{"compound": "tetragonal MgIrGa", "space_group": "I4mm", "method": "PBEsol", "calculated band gap [eV]": 0.0}
{"compound": "monoclinic Sr2Ge4Te5S", "space_group": "C2/m", "method": "HSE06", "calculated band gap [eV]": 1.2}
{"compound": "ilmenite-type ZnSiO3", "space_group": "R-3", "method": "HSE06", "calculated band gap [eV]": 5.9}
{"compound": "Ga5B3P8", "space_group": "R3m", "method": "r2SCAN0", "calculated band gap [eV]": 2.3}
{"compound": "tetragonal AgHg2InSe4", "space_group": "I-42m", "system": "(001) in-plane biaxial strain of -1%", "method": "r2SCAN", "calculated band gap [eV]": 0.0}
{"compound": "orthorhombic MoGe", "space_group": "Cmcm", "method": "HSE12", "calculated band gap [eV]": 0.0}
{"compound": "tetragonal ZrRuCu2", "space_group": "P4/mmm", "method": "r2SCAN+SOC", "calculated band gap [eV]": 0.0}
{"compound": "rhombohedral IrCu5", "space_group": "R32", "method": "HSE12s+SOC", "calculated band gap [eV]": 0.0}
{"compound": "tetragonal Na3H2F", "space_group": "I4/mmm", "method": "HSE06", "calculated band gap [eV]": 5.1}
{"compound": "hexagonal NbCu2", "space_group": "P6/mmm", "system": "in the unit cell of NbAu2", "method": "PBEsol", "calculated band gap [eV]": 0.0}
{"compound": "hexagonal ZrAuIn", "space_group": "P63mc", "method": "HSE06", "calculated band gap [eV]": 0.0}
{"compound": "tetragonal CaCuPtSi2", "space_group": "I-4m2", "system": "(001) in-plane biaxial strain of +2.4%, no out-of-plane cell relaxation", "method": "HSEsol", "calculated band gap [eV]": 0.0}
{"compound": "H4PbNCl3", "space_group": "R3", "system": "+2.25% shear strain between [1-100] and [0001]", "method": "HSE06", "calculated band gap [eV]": 3.5}
{"compound": "stibnite Sb2S3", "system": "uniaxially strained by -1% along [001]", "experiment": "unstrained Sb2S3 (antimonite, Pnma): band gap 1.7 eV", "method": "PBEsol0", "calculated band gap [eV]": 2.6}
{"compound": "monoclinic Ga2O3", "experiment": "band gap 4.85 eV (beta, monoclinic)", "method": "PBE0", "calculated band gap [eV]": 4.8}
{"compound": "cubic SrCaAgP", "space_group": "F-43m", "method": "MS2", "remark": "doubtful: the gap is so narrow that the bands may be crossed or inverted", "calculated band gap [eV]": 0.1}